Cs₄BeAsP (space group R3m) was studied in r2SCAN meta-GGA, where its volume equals 42.2 Å³/atom. Within MACE-MPA-0 (machine-learned potential), CaRhNiSi₂ (space group I-4m2) is found to have a bulk modulus of 94 GPa. tetragonal zircon BiVO4 (space group I41/amd) was studied in PET-OMat-S+D3(BJ) (machine-learned potential), where its volume equals 14.6 Å³/atom. Experiment gives BiVO4 (I41/amd) a volume of 14.63 Å³/atom (diffraction). Within r2SCAN meta-GGA, a neutral Se vacancy (next to 3 In and 1 Sn) in SnGeIn4Se8 (space group R3m) (28-atom cell, from the pure elements) is found to have a formation energy of 0.69 eV. Cd incorporated on the Ga sublattice (site 2 of 3) in In₅Ga₃P₅Sb₃ (space group P1) (1 in every 6 substituted) was studied in MACE-MPA-0+D3(BJ) (machine-learned potential), where its substitution energy equals 0.74 eV. Mn₂CoZn (space group P4mm) was studied in r2SCAN meta-GGA, where its density of states within about 0.4 eV of the Fermi level equals 0.685 states/eV per atom, its spin polarisation near the Fermi level equals 27.74 % and its largest spin moment on one atom equals 2.985 μB. Within DD-PBE0, Br substituting for Cl (site 1 of 2) in Na2PbMnCl6 (space group R3) (1 in 24) is found to have a calculated widest gap near the Fermi level of 5.526 eV, a calculated gap between filled and empty levels of 5.526 eV, a net spin moment of the cell of 20 μB and a largest spin moment on one atom of 4.586 μB. InGa3PSb3 (space group Amm2) was studied in DFT (PBEsol), where its volume equals 27.7 Å³/atom. Co incorporated on the Be sublattice in B3 beryllium telluride (1 in every 16 substituted) was studied in DFT (PBEsol), where its substitution energy equals 1.66 eV. chalcopyrite MgSnAs2 (space group I-42d) was studied in PET-OMAD-S (machine-learned potential), where its elastic constant C44 equals 28.58 GPa, its Poisson's ratio (Hill average) equals 0.316, its longitudinal speed of sound in a polycrystal equals 4.154 km/s, its transverse speed of sound in a polycrystal equals 2.153 km/s and its elastic Debye temperature equals 237.5 K. antiperovskite Sr₃SnO was studied in DFT (PBEsol), where its bulk modulus equals 49 GPa. The (010) surface of Na3SbCo2O6 (space group C2/m) (9.1 Å film) was studied in BLYP, where its work function equals 3.06 eV. Y₄ScCu₅ (space group P4/mmm) was studied in MACE-MPA-0 (machine-learned potential) (remark: without LO-TO splitting), where its highest zone-center phonon frequency equals 172 cm-1. Within DFT (PBEsol), GdOs2Si2 (space group I4/mmm) is found to have a lattice constant a of 4.128 Å, a lattice constant c of 9.710 Å, a density of 11.92 g/cm³, a mean distance to the nearest neighbour of 2.540 Å and a shortest distance between two atoms of 2.382 Å. Within DFT (PBEsol), Na substituting for Ca in CaFePN (space group P4/nmm) (1 in 8) is found to have a density of states within about 0.4 eV of the Fermi level of 0.348 states/eV per atom. Within DFT (PBEsol), the (110) surface of Ni2AuCu (space group P4mm) (3.8 Å film) is found to have a mean distance to the nearest neighbour of 2.376 Å, a distance between the film's outermost nuclei of 2.147 Å and a shortest distance between two atoms of 2.249 Å.